Simulation summary

B3 AlP, (110) surface plane, 5.8 Å thin film
functional: PBE0@PBE
calculated E_gap: 1.76 eV
observed: bulk AlP (zincblende, F-43m): band gap = 2.45 eV (298 K, indirect)

epsilon-GaSe, two-dimensional (2D) nanosheet, thickness of 3 layers
functional: PBE+D3(BJ)
calculated E_gap: 1.24 eV
observed: GaSe (monolayer, P-6m2): band gap = 3.5 eV (monolayer, film, scanning tunnelling spectroscopy)

ordered InSb0.5As0.5 [I-42d, tetragonal]
functional: r²SCAN+SOC
calculated E_gap: 0.00 eV
observed: InSb0.5As0.5 (alloy, zinc blende, F-43m): band gap = 0.11 eV (film, 5 K, magneto-infrared transmission)

Al2ScGaO6 [Cm, monoclinic]
functional: DFT (r2SCAN)
calculated E_gap: 4.12 eV

PbCdSeTe [R3m, rhombohedral], (11-20) surface plane, 4.3 Å thin film
functional: r²SCAN+rVV10
calculated E_gap: 1.82 eV

monoclinic Ni3Se4, (001) surface plane, 10.5 Å thin film
functional: PW91
calculated E_gap: 0.00 eV
observed: bulk Ni3Se4 (C2/m): band gap = 0 eV (metallic, no gap)

In6Se5S [Cm, monoclinic], two-dimensional (2D) nanosheet, 1-layer-thick film
functional: vdW-DF-cx
calculated E_gap: 1.69 eV

ordered InSe0.75S0.25 [Cm, monoclinic], two-dimensional (2D) nanosheet, 1-layer-thick film
functional: PBEsol+D3(BJ)
calculated E_gap: 1.66 eV

PtRu2GaAl2 [Cmmm, orthorhombic]
functional: DFT (LDA)
calculated E_gap: 0.00 eV

cubic CdSe [F-43m, cubic]
functional: HSE06@PBE
calculated E_gap: 1.39 eV
observed: band gap = 1.7 eV (sphalerite, 300 K, direct)

Sr2MgH6 [P-3m1, trigonal]
functional: PBE0@PBE
calculated E_gap: 4.40 eV

FeNiI4 [P2_1/m, monoclinic]
functional: rVV10
calculated E_gap: 0.00 eV

ordered In0.5Ga0.5Se [P3m1, trigonal], two-dimensional (2D) nanosheet, thickness of 3 layers
functional: HSE06@PBE
calculated E_gap: 1.41 eV

ordered SnS0.25Se1.75 [Pm, monoclinic], two-dimensional (2D) nanosheet, thickness of 2 layers
functional: hybrid DFT (HSE06)
calculated E_gap: 1.36 eV

ordered Sc0.5Al0.5N, (110)-cut slab, slab thickness ca. 8 Å, Miller indices {100} in the underlying cubic lattice, Lu substitution at the outermost Sc positions
functional: DFT (PBE)
calculated E_gap: 0.66 eV

3R-MoS2 [R3m], sheet, 2 layers
functional: HSE06@PBE
calculated E_gap: 1.77 eV

Hf2Zr2S5Se3 [Cm, monoclinic]
functional: PBE+D3(BJ)
calculated E_gap: 0.42 eV

cinnabar-type HgSe, (10-10) surface plane, 6.2 Å thin film
functional: r²SCAN+rVV10
calculated E_gap: 1.26 eV
observed: bulk HgSe (F-43m): band gap = 0.0 eV (zero-gap material)

Bi6Sb2Se7S5, sheet
functional: PBEsol+D3(BJ)
calculated E_gap: 0.72 eV

2H-WSSe [P6_3mc, hexagonal], two-dimensional (2D) nanosheet, thickness of 3 layers
functional: DFT (r2SCAN)
calculated E_gap: 0.39 eV
observed: WSSe (P3m1): optical gap = 1.89 eV (film, 1 layer, 4 K, reflectance contrast and photoluminescence)

YNbO4 [P2/c]
functional: SCAN
calculated E_gap: 3.84 eV
observed: YNbO4 (C2/c): band gap = 4.4 eV (transmittance)

HfZrSn2S8 [Pm], sheet, 2 layers
functional: DFT (LDA)
calculated E_gap: 1.12 eV

Bi2Sb2Se3Te3 [C2/m, monoclinic], two-dimensional (2D) nanosheet, 1-layer-thick film
functional: HSE06@PBE
calculated E_gap: 1.08 eV

Ga2AlAs3 [Imm2], (010) surface, 12.2 Å film
functional: PBE0@PBE
calculated E_gap: 2.28 eV

MgGeN2 [P3m1, trigonal]
functional: DFT (PBE)
calculated E_gap: 0.00 eV
observed: MgGeN2 (Pna21): band gap = 4.28 eV (film, optical transmittance)

In2GaAlAsP3 [Cm, monoclinic]
functional: DFT (r2SCAN)
calculated E_gap: 1.55 eV

L10 NiFe [P4/mmm], (101) surface, 8.1 Å film
functional: RPBE
calculated E_gap: 0.00 eV

InP, (110)-cut slab, t ≈ 8 Å, outermost P atoms replaced with N
functional: DFT (PBEsol)
calculated E_gap: 0.22 eV

CsI3 [Pnma, orthorhombic], (001) surface plane, 15.7 Å thin film
functional: hybrid DFT (HSE06)
calculated E_gap: 2.81 eV
observed: bulk CsI3 (Pnma): band gap = 1.79 eV (single crystal)

ordered Sn0.25Si0.75 [R3m, rhombohedral], (11-20) surface plane, 4.0-Å-thick slab passivated with hydrogen
functional: RPBE
calculated E_gap: 2.15 eV

alpha-Ti [P63/mmc], (0001) surface, 13.9 Å film
functional: PW91
calculated E_gap: 0.00 eV
observed: bulk Ti (P63/mmc): band gap = 0 eV (a metal, no gap)

In2SeS [P-3m1], sheet, 2 layers
functional: PBE+D3(BJ)
calculated E_gap: 1.25 eV